At the vdW-DF2 level, Ca substituting for Sr in SrGa2 [P6/mmm] (1 in 8) (remark: doubtful: it includes the strain energy of another functional's geometry) shows a ΔE_sub of 0.27 eV.
According to PBE+D3(BJ), a two-dimensional crystal of TiSn4S10 [C2/m, no. 12] (2 layers thick) has a calculated minimum vertical band gap of 0.978 eV.
At the PBEsol level, InGa4PSb4 [Cm] shows an average volume per atom of 27.8 Å^3/atom.
At the PET-OMAD-S (machine-learned potential) level, Hf5ZrN6 [C2/m, no. 12] shows an arithmetic mean of the Voigt and Reuss shear moduli of 153.2 GPa, a polycrystalline Young's modulus (Hill) of 384.4 GPa and a Poisson's ratio (Voigt–Reuss–Hill average) of 0.255.
At the PET-OMAD-S (machine-learned potential) level, InBAl8As6Sb4 [Pm, no. 6] shows a bulk modulus B0 of 59 GPa.
At the PBEsol level, a two-dimensional crystal of Ge2SbAlSe5 [P3m1, no. 156] (1 monolayer) shows a calculated minimum vertical band gap of 0.782 eV.
According to PET-OMat-S (machine-learned potential), Pb3CdZnSe5 [Cm, no. 8] has an average volume per atom of 27.4 Å^3/atom.
According to r2SCAN+rVV10, As substituting for Te (site 3 of 4) in WTe2 [Pmn21] (1 in 16) (remark: doubtful: it includes the strain energy of another functional's geometry) has a ΔE_sub of 0.46 eV.
According to PBE, LaPd2As2 [I4/mmm, no. 139] has a N(E) within ~0.2 eV of EF of 0.293 states/eV per atom.
At the rev-vdW-DF2 level, NbW3S3Se4Te [Cm, no. 8] shows a N(E) within ~0.4 eV of EF of 0.370 states/eV per atom and a mixing energy relative to W4S3Se4Te and Nb4S3Se4Te in the Cm structure of 0.332 meV/atom.
According to LDA, a two-dimensional crystal of NiGaS2Br2 [Pmm2, no. 25] (2 layers thick) has a N(E) within ~0.2 eV of EF of 0.478 states/eV per atom and a maximum local spin moment of 0.000 μ_B.
According to PBEsol, S substituting for C in MgCNi3 [Pm-3m] (1 in 8) has a ΔE_sub of -0.63 eV.
At the HSE06 level, F substituting for O (F(O)) in TiSiO4 [F-43m, no. 216] (doped with 25% fluorine) shows a total spin moment ms of the cell of 1 μ_B and a maximum local spin moment of 0.657 μ_B.
According to PBEsol, Zr substituting for V in Hf2V2GeSi [P4mm] (1 in 8) has a ΔE_sub of 0.46 eV.
According to PBE, the (001) surface of EuS [Fm-3m] (11.4 Å film) has a maximum local spin moment of 6.770 μ_B.
According to PBE, the (110) facet of Co [Fm-3m, no. 225] (4.9-Å-thick slab) has a N(E) within ~0.2 eV of EF of 1.185 states/eV per atom, a spin polarization around the Fermi energy of -72.88 % and a maximum local spin moment of 1.836 μ_B.
At the rev-vdW-DF2 level, a two-dimensional crystal of CdI2-type FeI2 (1 monolayer) (remark: not the ground state) shows a calculated energy gap of 0.00 eV.
According to WC, the (11-20) facet of La2YLuO6 [P3m1, no. 156] (3.8-Å-thick slab) has an IP of 4.15 eV.
According to PET-OMat-S (machine-learned potential), Ti substituting for Al (Ti(Al)) in In2Ga3AlN6 [P3m1, no. 156] (1 in every 4 substituted) has a ΔE_sub of 0.00 eV.
Measurements on Cd (P63/mmc) find a = 2.973, c = 5.618 Å (hcp, 300 K) and a density of 8650 kg/m³ (hcp, 293 K). At the PBEsol level, hcp Cd shows a length of lattice vector a of 2.968 Å, a unit-cell edge length c of 5.494 Å, a ρ of 8.906 g/cm³, an average distance from each atom to its closest neighbor of 2.968 Å and an average distance from Cd to its 12 nearest neighbors of 3.103 Å.
According to PET-OMat-S (machine-learned potential), Cd3CoSe3S [Amm2, no. 38] has a bulk modulus B0 of 48 GPa.
According to MACE-MPA-0 (machine-learned potential), a neutral Y-on-In antisite in Y3InN4 [Pmmm] (32-atom cell, from the pure elements) has a formation enthalpy of -4.14 eV.
At the r2SCAN level, the (10-10) surface of TiCrC2 [R-3m] (5.1 Å film) (remark: doubtful: it includes the strain energy of another functional's geometry) shows a surface energy σ of 3.19 J/m^2.
At the LDA level, GeIn2Te4 [R-3m, no. 166] (remark: doubtful: it includes the strain energy of another functional's geometry) shows a formation energy from the elements of -0.19 eV per atom.
In the lab, GeSe (Pnma) shows an electron affinity of 4.27 eV (ionisation energy less the band gap). According to LDA, a two-dimensional crystal of α-GeSe (2 layers thick) has an electron affinity χ of 3.85 eV.
At the r2SCAN level, NaYSeS [Cm, no. 8] shows a ρ of 3.836 g/cm³, an average distance from each atom to its closest neighbor of 2.818 Å, a length of lattice vector a of 7.021 Å, a cell parameter along the b axis of 12.16 Å, a unit-cell edge length c of 7.169 Å and an interaxial angle β in the conventional cell of 108.9 deg.
According to PBEsol, La substituting for Ba (La(Ba)) in BaMg2Zn2Si3 [P-4m2, no. 115] (1 in every 4 substituted) has a length of lattice vector a of 4.434 Å, a unit-cell edge length c of 8.104 Å, a mean dopant-site bond length (CN = 16) of 3.360 Å and a per-atom volume change ΔV/V0 of -1.493 %.
According to PBE, the (101) surface of SrBaH4 [P4/mmm] (14.1 Å film) has a z_max − z_min of the slab's atomic positions of 12.21 Å and a min. internuclear distance of 2.522 Å.
At the PBEsol+U level, rhombohedral V2O3 (remark: doubtful) shows a N(E) within ~0.2 eV of EF of 0.097 states/eV per atom and a spin polarization around the Fermi energy of 100 %.
At the r2SCAN+D3(BJ) level, a two-dimensional crystal of MoSe2 [P2_1/m, no. 11] (2 layers thick) shows an electron affinity χ of 5.34 eV.
At the r2SCAN level, Hf2TiIrSi4 [Pm] shows a length of lattice vector a of 5.029 Å, a cell parameter along the b axis of 3.783 Å, a unit-cell edge length c of 6.561 Å and an interaxial angle β in the conventional cell of 92.17 deg.
At the MACE-MPA-0+D3(BJ) (machine-learned potential) level, a sheet of WMoS2Se2 [Pm] (2 layers) shows a cleavage energy of 0.51 J/m^2.